Computed values

Q: What does HSE give for orthorhombic rubidium tin oxide Rb4SnO3 (Pbca)?
A: The calculated band-gap energy is 3.0 eV.

Q: What does HSE give for monoclinic Mg2Sn2Sb3P (C2)?
A: The calculated band-gap energy is 1.1 eV.

Task: estimate the r2SCAN+rVV10 result for tetragonal HfZr9In2 intermetallic (P4/mmm).
Answer: calculated band-gap energy 0.0 eV

Task: estimate the HSE result for IrBe4Cd3Sn8P16 (I-4).
Answer: calculated band-gap energy 0.5 eV

Task: estimate the r²SCAN result for tetragonal yttrium nickel antimonide YNi4Sb2 (P4_2/mnm).
Answer: calculated band-gap energy 0.0 eV

Q: What does DD-RSH-CAM with spin-orbit coupling give for tetragonal copper cadmium gallium sulfide CuCdGaS3 (I-42d)?
A: The calculated band-gap energy is 2.5 eV.

Q: What does HSEsol give for tetragonal FeBe8Ge3Si4P16 (I-4)?
A: The calculated band-gap energy is 0.0 eV.

Task: estimate the HSE result for monoclinic Ag2CdSiSe2S2 (C2).
Answer: calculated band-gap energy 1.7 eV

Task: estimate the HSE result for tetragonal lithium scandium oxide (I4_1/amd).
Answer: calculated band-gap energy 5.8 eV

Task: estimate the HSE result for orthorhombic strontium bromoiodide (Pnma).
Answer: calculated band-gap energy 5.1 eV
Measurements on SrIBr (Pnma) find an optical gap of 5.7 eV (78 K).

Task: estimate the HSE result for Li2MgTiO4 (I-42m).
Answer: calculated band-gap energy 6.6 eV

Q: What does HSE give for monoclinic LiPr2(CN2)2F3 (C2/c) (remark: 4f levels left out)?
A: The calculated band-gap energy is 5.0 eV.

Q: What does DD-RSH-CAM with spin-orbit coupling give for SnSbSe2Cl (Pnma)?
A: The calculated band-gap energy is 1.6 eV.

Q: What does r²SCAN give for CaCu5-type YFe5?
A: The calculated band-gap energy is 0.0 eV.

Task: estimate the r2SCAN+rVV10 result for monoclinic GdSbBr6 (C2).
Answer: calculated band-gap energy 2.7 eV

Q: What does HSE give for rhombohedral copper tin bromide Cu2SnBr6 (R-3)?
A: The calculated band-gap energy is 1.4 eV.

Task: estimate the HSE result for orthorhombic magnesium selenite (Pnma).
Answer: calculated band-gap energy 5.6 eV

Task: estimate the HSE result for orthorhombic yttrium oxide nitrate (Pcca).
Answer: calculated band-gap energy 4.6 eV

Q: What does HSE give for hexagonal Sn5Ta3O12F (P6_3/m)?
A: The calculated band-gap energy is 3.5 eV.

Task: estimate the r²SCAN result for tetragonal magnesium beryllium tin phosphide MgBeSn2P4 (I-4).
Answer: calculated band-gap energy 1.5 eV

Q: What does HSE give for Sr6VO8 (Fm-3m)?
A: The calculated band-gap energy is 3.0 eV.

Q: What does r²SCAN give for tetragonal MnAu2 intermetallic (I4/mmm)?
A: The calculated band-gap energy is 0.0 eV.

Task: estimate the r²SCAN result for trigonal Mg7In2 intermetallic (P-31m).
Answer: calculated band-gap energy 0.0 eV

Q: What does r2SCANh give for CdZnSi2P4 (I-4)?
A: The calculated band-gap energy is 2.2 eV.

Task: estimate the an optimally tuned hybrid with spin-orbit coupling result for tetragonal silver indium gallium sulfide Ag2InGaS4 (I-4).
Answer: calculated band-gap energy 2.2 eV

Q: What does r2SCANh give for Bi7InGe6O24 (R3)?
A: The calculated band-gap energy is 4.1 eV.

Q: What does HSE give for tetragonal cesium magnesium bromide Cs2MgBr4 (I4/mmm)?
A: The calculated band-gap energy is 4.9 eV.

Q: What does r2SCANh give for triclinic NaAg7B24O40 (P1)?
A: The calculated band-gap energy is 3.8 eV.

Task: estimate the r2SCAN+rVV10 result for triclinic Ca8Tm4CuIn4Se20 (P1) (ISPIN = 1) (remark: 4f levels left out).
Answer: calculated band-gap energy 0.0 eV

Q: What does an optimally tuned hybrid with spin-orbit coupling give for trigonal barium magnesium antimonide BaMg2Sb2 (P-3m1)?
A: The calculated band-gap energy is 1.4 eV.

Q: What does HSE give for rhombohedral barium bismuth iridium oxide Ba2BiIrO6 (R-3)?
A: The calculated band-gap energy is 1.2 eV.

Task: estimate the HSE result for orthorhombic cesium copper niobium sulfide Cs2CuNbS4 (Fddd).
Answer: calculated band-gap energy 3.0 eV